DFT results

reidite (ZrSiO4) (I41/a), (001) surface, 10.5 Å film / DFT-PBE / electron affinity: 3.22 eV
Na3AsS4 (I-43m), (001) surface, 14.0 Å film / DFT (LDA) / electron affinity: 4.45 eV
cadmoselite (cadmium selenide), (10-10) surface, 15.2 Å thick film / WC / electron affinity: 4.79 eV; vs experimental value: CdSe (P63mc): electron affinity = 4.95 eV (approximate value)
GeSb2Se4 (R3m, rhombohedral), two-dimensional crystal, 1-layer / DFT-r2SCAN (remark: doubtful) / electron affinity: 5.52 eV
wurtzite gallium phosphide, (11-20) surface, 3.9 Å thick film / DFT-PBE / electron affinity: 3.79 eV; vs experimental value: GaP (cubic, F-43m): electron affinity = 4 eV
hafnium titanate (C2/m, monoclinic), (1 0 0) surface, 10.2 Å thick film / DFT-PBE / electron affinity: 3.74 eV
platinum tetrafluoride (Fdd2, orthorhombic), (1 1 0) surface, 6.8 Å thick film / AM05 / electron affinity: 8.05 eV
orthorhombic ZnSb (Pbca), (010) surface, 11.7 Å film / DFT (LDA) / electron affinity: 4.18 eV
SrCa3O4 (C2/m, monoclinic), (0 1 0) surface, 3.4 Å thick film / HSE06@PBE / electron affinity: 1.26 eV
chalcopyrite silver indium selenide (I-42d, tetragonal), (1 1 0) surface, 6.6 Å thick film / DFT-PBE / electron affinity: 4.33 eV
chalcopyrite copper gallium diselenide, (1 1 0) surface, 4.0 Å thick film / PBE+D3(BJ) / electron affinity: 3.52 eV; vs experimental value: CuGaSe2 (I-42d): electron affinity = 4 eV
Ge2SbBiSe5 (P3m1, trigonal), two-dimensional crystal, 1-layer / r2SCAN+rVV10 (remark: doubtful) / electron affinity: 4.65 eV
CdSb4 (P21/c, monoclinic), (0 0 1) surface, 13.6 Å thick film / RPBE / electron affinity: 4.34 eV
AsPTe3 (C2/m), sheet, 1 layer / DFT-r2SCAN / electron affinity: 4.07 eV
Ag2AlGaAs2I2 (C2, monoclinic), (1 0 0) surface, 15.3 Å thick film / PBEsol+D3 / electron affinity: 4.19 eV
TiSiO4 (Pmn21), (100) surface, 8.4 Å film / DFT-r2SCAN / electron affinity: 3.89 eV
ferroelectric LiNbO3 (R3c), (11-20) surface, 5.1 Å film / HSE06@PBE / electron affinity: 1.96 eV; vs experimental value: LiNbO3 (R3c): electron affinity = 1.5 eV
α-germanium selenide, two-dimensional crystal, N = 3 layers / DFT-r2SCAN / electron affinity: 3.59 eV; vs experimental value: GeSe (Pnma): electron affinity = 4.27 eV (ionisation energy less the band gap)
rutile TiO2 (P42/mnm), (100) surface, 7.0 Å film / WC / electron affinity: 5.88 eV; vs experimental value: TiO2 (rutile, P42/mnm): electron affinity = 4 eV (single crystal, derived from Au barrier height, assuming effective mass 9 m0, Au Schottky barrier)
cubic cadmium sulfide (F-43m, cubic), (1 1 0) surface, 10.5 Å thick film / DFT (LDA) / electron affinity: 4.79 eV; vs experimental value: CdS (P63mc): electron affinity = 4.5 eV (n-type)
Mg2SnSiN4 (I-4), (100) surface, 11.8 Å film / DFT-PBEsol / electron affinity: 5.08 eV
In2GaP3 (Imm2, orthorhombic), (0 1 0) surface, 18.2 Å thick film / DFT-r2SCAN / electron affinity: 3.86 eV
In2SeS (Pmn21, orthorhombic), (1 0 0) surface, 4.1 Å thick film / DFT-PBE / electron affinity: 4.47 eV
WSSe (R3m, rhombohedral), two-dimensional crystal, N = 2 layers / rVV10 (remark: doubtful) / electron affinity: 3.43 eV